We ran r2SCAN meta-GGA on BeZnTe2 (space group No. 160) and found that its volume per atom is 26 Å³/atom.

When IrAsO4 (space group No. 109) is calculated with MS-B86bl, the volume per atom is 11 Å³/atom.

We ran r²SCAN+SOC on Ba2TaSnO6 (space group No. 123) (-1.5% uniaxial strain along [110]) and found that its volume per atom is 14 Å³/atom.

We ran r²SCAN+D3(BJ) on InGa2Te2Se (space group No. 8) (+1.5% biaxial strain in the (001) plane) and found that its volume per atom is 31 Å³/atom.

We ran HSE06 hybrid DFT on BaSr3SnGe3 (space group No. 25) and found that its volume per atom is 32 Å³/atom.

Measurements on unstrained GaAs (F-43m) find a volume of 22.59 Å³/atom (diffraction). We ran SCAN+rVV10 on gallium(III) arsenide (GaAs) (space group No. 136) (+2.4% biaxial strain in the (001) plane) (remark: doubtful: the cell isn't fully relaxed) and found that its volume per atom is 25 Å³/atom.

When SrPt6B2 (space group No. 191) is calculated with SevenNet-0 (machine-learned potential), the volume per atom is 17 Å³/atom.

We ran PET-OMat-S (machine-learned potential) on Cs4AuCuAs2 (space group C2/m) (at 6 GPa) and found that its volume per atom is 30 Å³/atom.

We ran HSE06 hybrid DFT on ZrTiNiSi3 (space group Amm2) and found that its volume per atom is 15 Å³/atom.

When Ga4B2As3Sb3 (space group No. 156) is calculated with B1WC, the volume per atom is 22 Å³/atom.

We ran r2SCAN meta-GGA on Sc2PbGe (space group Pm) and found that its volume per atom is 22 Å³/atom.

Measurements on Au3Zn (Cmce) find a volume of 16.26 Å³/atom (diffraction). When Au3Zn (space group No. 123) is calculated with r2SCAN meta-GGA, the volume per atom is 17 Å³/atom.

When Zn7Se6Te (space group No. 44) is calculated with Stillinger-Weber (force field), the volume per atom is 24 Å³/atom.

We ran MACE-MPA-0 (machine-learned potential) on α-ThSi2-type lanthanum digermanide (space group No. 141) and found that its volume per atom is 24 Å³/atom.

We ran r2SCAN meta-GGA on fergusonite lutetium niobate (+2.4% uniaxial strain along [100]) and found that its volume per atom is 12 Å³/atom.

When PbLaO2Br (space group I4mm) is calculated with WC, the volume per atom is 21 Å³/atom.

When ordered Sc0.5In0.5N (space group No. 166) is calculated with PET-OMAD-S (machine-learned potential), the volume per atom is 12 Å³/atom.

In experiments on LuIr (Pm-3m), the volume is 18.50 Å³/atom (diffraction). When LuIr (space group P63/mmc) is calculated with r2SCAN meta-GGA, the volume per atom is 22 Å³/atom.

When Ba3Au2Zn2As4 (space group No. 164) (+1.5% uniaxial strain along [1-100]) is calculated with r²SCAN+D4, the volume per atom is 26 Å³/atom.

We ran DFT (PBEsol) on Au2InBi2Sb (space group No. 115) and found that its volume per atom is 26 Å³/atom.

We ran r²SCAN+rVV10 on Cd3GeI8 (space group R-3m) and found that its volume per atom is 36 Å³/atom.

As measured, Y2Si2O7 (C2/m) has a volume of 12.92 Å³/atom (280 K, diffraction). When yttrium pyrosilicate (Y2Si2O7) (space group No. 227) is calculated with DFT-LDA, the volume per atom is 10 Å³/atom.

When NaLi2Bi (space group R3m) is calculated with DFT (PBEsol), the volume per atom is 26 Å³/atom.

When CoNi5 (space group No. 65) is calculated with PET-OMat-S (machine-learned potential), the volume per atom is 11 Å³/atom.

When Al4Sb3As (space group R-3m) is calculated with r2SCAN meta-GGA, the volume per atom is 22 Å³/atom.

We ran PET-OMat-S (machine-learned potential) on Ti2Co3Al (space group R-3m) and found that its volume per atom is 13 Å³/atom.

As measured, unstrained TaS2 (P63/mmc) has a volume of 19.18 Å³/atom (diffraction). When 2H-tantalum(IV) sulfide (+1.5% uniaxial strain along [1-100]) is calculated with r²SCAN+D3(BJ), the volume per atom is 19 Å³/atom.

We ran r2SCAN meta-GGA on Gd3Te2Se (space group No. 164) (remark: not the ground state) and found that its volume per atom is 28 Å³/atom.

Experimentally, WB2 (P6/mmm) has a volume of 8.03 Å³/atom (diffraction). We ran r2SCAN meta-GGA on tungsten diboride (WB2) (space group No. 59) and found that its volume per atom is 10 Å³/atom.

In the lab, unstrained NaMnCl3 (R-3) shows a volume of 23.36 Å³/atom (diffraction). When ilmenite-type sodium manganese trichloride (-1.5% biaxial strain in the (11-20) plane) is calculated with DFT (PBEsol), the volume per atom is 22 Å³/atom.

We ran MS0 on HfZrN2O (space group No. 107) (at 6 GPa) and found that its volume per atom is 17 Å³/atom.

We ran r2SCAN meta-GGA on CoPt5Ni2 (space group No. 139) and found that its volume per atom is 14 Å³/atom.